[DFT (PBEsol)] ordered SnSe0.5S1.5 (R-3m), -2.4% biaxial strain in the (0001) plane: average volume per atom = 23.1 A^3/atom
[PBEsol+SOC] Zr2LiAu (P4/mmm): density of electronic states g(E) within roughly 0.2 eV on either side of the Fermi level = 0.941 states/eV per atom, Fermi velocity averaged over the Fermi surface = 4.024 10⁵ m/s
[HSE06 hybrid DFT] Y2Sc4In2PN (I4/mmm): theoretical energy gap = 0.00 eV
[DFT (PBEsol)] BaSnF6 (barium hexafluorostannate) (R-3m): modulus of rigidity (Hill average) = 22.58 GPa, polycrystalline Young's modulus (Hill) = 59.59 GPa, elastic tensor component C11 = 89.51 GPa, elastic tensor component C12 = 44.90 GPa, elastic tensor component C13 = 28.81 GPa
[HSE06 hybrid DFT] NaAgPbCdCl6 (R3): theoretical energy gap = 4.39 eV
[r2SCAN meta-GGA] In2Ga4AlP7 (Imm2), +2% uniaxial strain along [100]: low-frequency dielectric constant = 11.7
[MACE-MPA-0 (machine-learned potential)] Hf4NbMoC6 (C2/m): bulk modulus B = 305 GPa
[r2SCAN meta-GGA] Pb4SSe2Te (P4/mmm), +0.5% biaxial strain in the (001) plane: lattice parameter a = 4.432 Å, c-axis length = 12.43 Å, ρ = 7.796 g/cm³, avg. NN distance rNN = 3.035 Å, d_min(Te–first shell) = 3.134 Å, maximum first-shell bond length around tellurium = 3.267 Å
[vdW-DF-cx] K2NaLiS2 (P-4m2): average volume per atom = 23.8 A^3/atom
[MS0] ordered LaAl0.5Ga0.5 (Amm2): ΔHf = -0.52 eV atom⁻¹
[DFT (PBEsol)] Na2Li2CaP2 (R-3m): lowest zone-center optical phonon frequency (negative if imaginary) = 134.3 cm-1, orientationally averaged electronic relative permittivity εr,∞ = 7.802, orientationally averaged refractive index in the long-wavelength limit = 2.793
[r2SCAN meta-GGA] TlScCl2F4 (C2/m): low-frequency dielectric constant = 9.9
[PET-OMAD-S (machine-learned potential)] InAl4AsSb4 (R3m): average volume per atom = 28.9 A^3/atom
[DFT (PBEsol)] Hf2ZrMoSi2 (Fmm2): density of electronic states g(E) within roughly 0.2 eV on either side of the Fermi level = 0.651 states/eV per atom, modulus of rigidity (Hill average) = 106.7 GPa, polycrystalline Young's modulus (Hill) = 263.2 GPa, directionally averaged bare plasma frequency = 3.556 eV, bulk resistivity × MFP, directional mean = 14.96 10⁻¹⁶ Ω m², polycrystalline Poisson's ratio ν (Hill average) = 0.233
[DFT (PBEsol)] ordered BaTe0.25S0.75 (Pm-3m): maximum zone-centre vibrational frequency of the computational cell = 153.0 cm-1, enthalpy of mixing ΔH_mix from the Fm-3m end members BaTe and BaS = 74.66 meV atom⁻¹
[r2SCAN meta-GGA] Nb (columbium): average volume per atom = 18.0 A^3/atom; vs lab value: volume 17.98 Å³/atom (diffraction)
[PET-OMat-S (machine-learned potential)] V4CrMn (P4/mmm): bulk modulus B = 205 GPa
[r²SCANh] CsRb2TaSe4 (I-42m): theoretical energy gap = 3.00 eV
[r2SCAN meta-GGA] LaSbO4 (lanthanum orthoantimonate) (C2/c): average volume per atom = 14.0 A^3/atom
[rVV10+SOC] NbSe2 (niobium(IV) selenide) (R-3m): density of electronic states g(E) within roughly 0.2 eV on either side of the Fermi level = 0.666 states/eV per atom
[DFT (PBEsol)] BaSr3ZnCd (Amm2): polycrystalline longitudinal sound velocity = 2.916 km/s, transverse elastic wave velocity in the polycrystal = 1.744 km/s, elastic Debye temperature θD = 170.8 K
[DFT (PBEsol)] Ba2IrO4 (I4/mmm), -1.5% uniaxial strain along [110], other dimensions held: theoretical energy gap = 0.00 eV; vs lab value: Ba2IrO4 (I4/mmm): band gap 0.11 eV (film, 295 K, optical absorption edge)
[DFT (PBEsol)] Ca2OS (R-3m): average volume per atom = 17.6 A^3/atom
[SCAN] Ti2GaB6 (R-3m) (remark: doubtful: it includes the strain energy of another functional's geometry): ΔHf = -0.50 eV atom⁻¹
[HSE06 hybrid DFT] MgSrZn2O4 (I-42m): theoretical direct band gap = 3.366 eV
[DFT (PBEsol)] IrIn6 (P4/mmm), -3% biaxial strain in the (110) plane (remark: doubtful): energy relative to the unstrained structure = 7.977 meV atom⁻¹
[PET-OMAD-S (machine-learned potential)] YPd2Ga (Fm-3m) (remark: without LO-TO splitting): highest Γ-point phonon frequency = 188 cm-1
[vdW-DF-cx] ScZr3 (P4/mmm): theoretical energy gap = 0.00 eV
[r2SCAN meta-GGA] Ru2W3C2N3 (P-6m2): ρ = 13.37 g/cm³, avg. NN distance rNN = 2.154 Å, lattice parameter a = 2.892 Å, c-axis length = 14.05 Å, average Ru-site bond length (6 nearest neighbors) = 2.195 Å
[DFT (PBEsol)] SrSnO3 (strontium tin oxide) (Imma), +2.25% shear strain between [010] and [100]: low-frequency dielectric constant = 20.1; vs lab value: unstrained SrSnO3 (Pnma): static permittivity 12 (ceramic)
[MACE-MPA-0 (machine-learned potential)] Mn3Co4Zn (R-3m): average volume per atom = 11.8 A^3/atom
[r2SCAN meta-GGA] CoNiSn4 (P4/mmm): bulk resistivity at room temperature = 9.5 μΩ cm